First-principles data

Crystal	Symmetry	Case	Method	Remark	Volume per atom [Å^3/atom]	lab value
YAlN2	P4/mmm	-	DFT-PBEsol	-	11.9	-
LaLuAl2O6	I-42m	at 1.5 GPa	MACE-MPA-0 (machine-learned potential)	-	10.5	-
Ga3ScO6	Cm	-	RPBE	-	11.4	-
ordered Mg0.5Zn0.5O	P4/mmm	+3% biaxial strain in the (001) plane	LDA+U	-	9.6	-
Ge4C	I-4m2	-	DFT-PBEsol	-	18.4	-
wurtzite gallium nitride	P63mc	-2% uniaxial strain along [1-100]	Stillinger-Weber (force field)	-	11.4	unstrained GaN (P63mc): volume = 11.52 Å³/atom (diffraction)
In2GaAlSe6	R3	+1% uniaxial strain along [0001]	DFT-r2SCAN	-	23.5	-
Ga4Sb3Bi	P-4m2	-	DFT-PBE	-	30.8	-
erbium niobate	I-4m2	+4.5% biaxial strain in the (001) plane	DFT-PBEsol	-	14.9	-
WRu3O8	Pmmm	+0.5% biaxial strain in the (001) plane	DFT (LDA)	-	10.4	-
3C-SiC	F-43m	-3% biaxial strain in the (111) plane	DFT-PBE	-	9.9	unstrained SiC (F-43m): volume = 10.35 Å³/atom (diffraction)
Li2IrGa	F-43m	-	MS2	-	13.1	Li2IrGa (Fm-3m): volume = 13.77 Å³/atom (diffraction)
zinc chloride	P-3m1	-	rev-vdW-DF2	-	21.2	ZnCl2 (P21/c): volume = 25.33 Å³/atom (diffraction)
Ag2Na2Cl3Br	Pmm2	+2.4% biaxial strain in the (001) plane	PET-OMAD-S (machine-learned potential)	-	22.5	-
Sr2ZrSnO6	I4/m	+0.75% biaxial strain in the (001) plane	DFT-PBEsol	-	13.7	-
Ni2Sn	P63/mmc	-	DFT-PBEsol	-	13.5	-
ordered Si0.5Ge0.5	P63mc	-	GFN1-xTB (tight binding)	-	23.1	-
TiWCu2	P4mm	-	EAM (force field)	doubtful: it relaxed to a cell whose proportions differ from the given one's by over 8%	14.5	-
zinc sulfate	F-43m	at 6 GPa	DFT-PBEsol	-	18.4	ZnSO4 (Pnma) at ambient pressure: volume = 11.55 Å³/atom (diffraction)
InAlAsSb	P3m1	-	PBE+rVV10L	-	29.5	-
antimony trisulfide	R-3m	-	PET-OMat-S+D3(BJ) (machine-learned potential)	-	23.9	Sb2S3 (Pnma): volume = 24.37 Å³/atom (diffraction)
ZrSiC2	P63mc	-	DFT-PBEsol	-	13.1	-
SnMoSe4	P-6m2	-	rev-vdW-DF2	-	22.9	-
rock-salt GaAs	Fm-3m	-	revPBE+D3(BJ)	-	18.5	GaAs (F-43m): volume = 22.59 Å³/atom (diffraction)